Simulation summary

sodium silver selenide NaAgSe (P4/nmm, No. 129)
functional: DFT-LDA
remark: without LO-TO splitting
maximum zone-center phonon frequency (no LO-TO splitting): 181 cm⁻¹

V-Cu-Al compound V2CuAl (P3m1, No. 156)
functional: SevenNet-0 (machine-learned potential)
elastic stiffness constant C11: 180.8 GPa
elastic stiffness constant C12: 177.0 GPa
elastic stiffness constant C13: 136.3 GPa
elastic stiffness constant C33: 230.9 GPa
elastic stiffness constant C44: 19.95 GPa

marcasite FeS2 (Pnnm), -1% biaxial strain in the (001) plane
functional: DFT-LDA
cell volume per atom: 13 A^3/atom
observed: unstrained FeS2 (Pnnm): volume = 13.61 Å³/atom (diffraction)

HgSeSnTe (P4/mmm, No. 123)
functional: GGA-PBEsol
remark: doubtful: it includes the strain energy of another functional's geometry
E_form: -0.2 eV/atom